Ca2IrO4 (space group Cmce) (at 8 GPa) was studied in BLYP, where its calculated band gap equals 0.00 eV.
Within SevenNet-0 (machine-learned potential), FePtPd3Ni3 (space group Pmm2) is found to have a lowest optical phonon at the zone centre (negative if imaginary) of 72.75 cm⁻¹.
Within r2SCAN meta-GGA, EuLi4P3 (europium lithium phosphide) (space group P4/mmm) is found to have a net moment of 0.81 μB/atom.
Within r2SCAN meta-GGA, intermetallic Ba2Sr2Zn (space group I4/mmm) (+2.25% uniaxial strain along [100]) is found to have a volume of 49.3 Å³/atom.
intermetallic Cu7Ag (space group Fm-3m) (on the lattice of Pd7Ag) was studied in LDA+SOC (remark: doubtful), where its elastic Debye temperature equals 252.6 K.
CsGeO6Cl (space group P312) was studied in r2SCAN+D3(BJ), where its calculated band gap equals 2.78 eV.
Ir3Ru2 (space group I4/mmm) was studied in MS-B86bl, where its density of states within about 0.2 eV of the Fermi level equals 0.830 states/eV per atom.
Sc2PSe (space group Pmmn) was studied in HSE06 hybrid DFT, where its volume equals 19.4 Å³/atom.
LuAgSSe (space group C2/m) was studied in DFT (PBEsol), where its volume equals 22.9 Å³/atom.
Within GLLB-SC, InAl3PAs3 (space group Pmm2) (-1.6% uniaxial strain along [001]) is found to have a calculated band gap of 2.34 eV.
Within DFT (PBEsol), intermetallic Mn6Cu2In (space group Immm) (remark: not the ground state; doubtful) is found to have a lowest optical phonon at the zone centre (negative if imaginary) of 124.8 cm⁻¹.
Within optB88-vdW, tetrabromomethane (CBr4) (space group C2/c) (at 8 GPa) is found to have a calculated smallest direct gap of 2.610 eV.
gallium monosulfide (GaS) (space group Fm-3m) (on the lattice of GaSe) was studied in DFT-LDA, where its density of states within about 0.2 eV of the Fermi level equals 0.477 states/eV per atom, its mean Fermi velocity equals 7.895 10⁵ m/s, its elastic constant C11 equals 28.08 GPa, its elastic constant C12 equals 49.33 GPa and its elastic constant C44 equals 27.02 GPa.
L12 TaRh3 was studied in sX-LDA, where its calculated band gap equals 0.00 eV.
Within HSE06+D3(BJ), Sc2BiSbS6 (space group Cm) is found to have a calculated smallest direct gap of 1.784 eV and a hole mass (harmonic mean over directions) of 0.827 m_e.
Experiment gives unstrained CoPt (CuAu type, P4/mmm) a saturation moment per atom of 1 μB (0 K, ordered state). Within MS0, intermetallic CoPt (space group P-3m1) (+1% biaxial strain in the (0001) plane, other dimensions held) is found to have a net moment of 1.13 μB/atom.
Within revTPSS, SnTiSe4 (tin titanium selenide) (space group P-42c) is found to have a volume of 29.3 Å³/atom.
Within DFT (PBEsol), Re3Al5 (space group Cmmm) is found to have a volume of 14.3 Å³/atom.
CrO2Cl2 (space group P21) (at 0.5 GPa) was studied in r2SCAN+D3(BJ), where its calculated smallest direct gap equals 2.361 eV.
Sc3In2N5 (space group Immm) was studied in BLYP, where its mean electron mass equals 0.32 m_e.
Ba3Mg4Zn2Sb6 (barium magnesium zinc antimonide) (space group P31m) (-2.4% uniaxial strain along [11-20]) was studied in PET-MAD-S 1.6 (machine-learned potential), where its volume equals 30.9 Å³/atom.
K2Ca2SbBi (space group P4mm) was studied in BLYP, where its energy of formation equals -0.88 eV/atom.
Within MS0, Fe2TlTe3 (space group Cmcm) (spins up-down-up-down) is found to have a net moment of 0.00 μB/atom.
Within r2SCAN meta-GGA, Zr3Cr2C2N3 (space group I4mm) is found to have a density of states within about 0.2 eV of the Fermi level of 0.252 states/eV per atom, a spin polarisation near the Fermi level of 45.50 % and a largest spin moment on one atom of 3.080 μB.
Within r2SCAN meta-GGA, trirutile-type magnesium ditantalate (+3% uniaxial strain along [110], other dimensions held) is found to have a hole mass (harmonic mean over directions) of 2.141 m_e, an energy relative to the unstrained cell of 12.26 meV/atom and a uniaxial stress, positive in tension of 11.06 GPa.
ScAg5As (space group P4/mmm) (-1% biaxial strain in the (001) plane) was studied in r2SCAN meta-GGA, where its density of states within about 0.2 eV of the Fermi level equals 0.521 states/eV per atom, its energy relative to the unstrained cell equals 0.804 meV/atom and its mean in-plane stress, positive in tension equals -0.702 GPa.
Experiment gives MgSiO3 (Pbca) a volume of 10.40 Å³/atom (diffraction). magnesium metasilicate post-perovskite was studied in r2SCAN meta-GGA, where its volume equals 8.1 Å³/atom.
Within HSE06@PBE, orthorhombic SiSe2 (space group Ibam) (+3% biaxial strain in the (001) plane, other dimensions held) is found to have a calculated smallest direct gap of 2.972 eV.
Within DFT (PBEsol), In5Ga2P5As2 (space group Imm2) is found to have a calculated band gap of 0.31 eV.
La6GeAs2 (space group Amm2) was studied in r2SCAN meta-GGA, where its volume equals 29.1 Å³/atom.
Measurements on unstrained CuGaS2 (I-42d) find an electron mass of 0.13 m_e (phase-shift-difference). chalcopyrite copper gallium disulfide (-0.75% uniaxial strain along [100]) was studied in r2SCAN meta-GGA, where its mean electron mass equals 0.17 m_e.
Within MACE-MPA-0 (machine-learned potential), La3Al15Ge5O37 (space group Cc) (remark: without LO-TO splitting) is found to have a top optical phonon of 894 cm-1.